DFT results

Crystal; Space group; System; expt.; Functional; Remark; Calculated electronic band gap [eV]
MgSn₃O₄; P2₁/m; -; -; HSE06@PBE; -; 0.85
AlI₃O₉; P6₃; -; -; DFT (PBE); -; 3.33
wurtzite InP; P63mc; -; InP (P63mc): band gap 1.42 eV (nanostructure, 300 K, photoluminescence); HSE06@PBE; -; 1.13
Sr2HfNbO6; P21/c; -; -; hybrid DFT (HSE06); -; 0.00
Mg₃ZnS₃Se; Amm2; -; -; HSE06@PBE; -; 3.37
C; Fmmm; sheet, 1 layer thick; "C (graphene): band gap 0.5 eV (monolayer, film, epitaxial layer periodically bonded to SiC substrate, grown at 1360 C; not free-standing graphene, angle-resolved photoemission)"; vdW-DF2; -; 0.00
In2SeS; P3m1; sheet, 2 layers; -; HSE06@PBE; -; 1.80
MgHgSi₂S₆; R3; -; -; HSE06@PBE; -; 2.33
Al₂Cu(112̄0) slab; P3̄m1; 5.7 Å thick film; bulk Al2Cu (Al2Cu type, I4/mcm): band gap 0 eV (a metal, no gap); DFT (PBEsol); -; 0.00
zinc-blende ZnS; F4̄3m; -; band gap 3.85 eV (zincblende, 19 K, measured value quoted from literature); RPBE; -; 2.17
HfSi₂C₃(110) slab; Cmc2₁; 5.0 Å thick film; -; HSEsol; -; 1.79
alpha-Ga₂O₃(0001) slab; R3̄c; 6.8 Å thick film; bulk Ga2O3 (α, corundum, R-3c): band gap 5.1 eV; DFT (LDA); -; 2.82
TaNb₅O₁₅; P1; -; -; HSE06@PBE; -; 4.61
TiWAl₃Sn; Fdd2; -; -; PBEsol+SOC; -; 0.00
hexagonal-diamond Ge(101̄0) slab; -; 6.9 Å thick hydrogen-passivated film; -; WC; -; 1.07
CuPt-ordered In2SbAs; R3m; (11-20) surface, 8.9 Å film; InAs0.50Sb0.50 (alloy, zinc blende, F-43m): band gap 0.11 eV (film, 5 K, magneto-infrared transmission); hybrid DFT (HSE06); -; 1.35
MgCdZn2S4; P3m1; -; -; HSE06@PBE; -; 2.76
rutile TiO₂; -; -; band gap 3.0 eV (rutile, bulk); DFT (PBEsol); -; 1.83
zinc-blende MgSe(110) slab; F4̄3m; 10.5 Å thick film; bulk MgSe (zinc blende, F-43m): band gap 4.05 eV (300 K); HSE06@PBE; -; 3.66
WMoS2Te2; Cm; sheet, 2 layers; -; DFT (LDA); -; 0.88
In₂AlGaAs₂Sb₂; Pm; -; -; r2SCAN+rVV10; doubtful: so small a gap may close between the k-points; 0.08
Hf2TiN3; Immm; (001) surface, 4.7 Å film; -; DFT (PBE); -; 0.00
chalcopyrite ZnGeP2; I-42d; -; band gap 2.0 eV (single crystal, absorption edge and electroreflectance); DFT (PBEsol); -; 1.07
ordered Mg₀.₅Zn₀.₅Se(112̄0) slab; P3m1; 4.1 Å thick film; -; HSE06@PBE; -; 3.81
HfO2; P42/nmc; (100) surface, 3.6 Å film; bulk HfO2 (phase not stated): band gap 5.68 eV; DFT (PBEsol); -; 3.93
SrAg₂As₂(100) slab; P4/nmm; 11.0 Å thick film; -; DFT (PBEsol); -; 0.00
NaSnP(112̄0) slab; P6₃mc; 9.8 Å thick film; bulk NaSnP (P63mc): optical gap 0.95 eV (from a Tauc plot for an indirect gap, at an unstated temperature, by diffuse reflectance); PBE0@PBE; -; 1.22
Ga₃Al₂AsSb₄(010) slab; Cm; 4.3 Å thick film; -; rev-vdW-DF2; -; 1.21
YP(001) slab; Fm3̄m; 22.4 Å thick film; bulk YP (Fm-3m): band gap 1.0 eV; DFT (PBE); -; 0.00
Mg₄H₂O₅; P3̄m1; sheet, 1 layer thick; -; HSE06@PBE; -; 4.16
AlCu; -; (10-10) film, ~7 Å thick ({211} of the parent cubic lattice), outermost Cu replaced by Ru; -; DFT (PBEsol); -; 0.00
PbWS₄(001) slab; I4₁/a; 15.5 Å thick film; -; PBEsol0; -; 2.00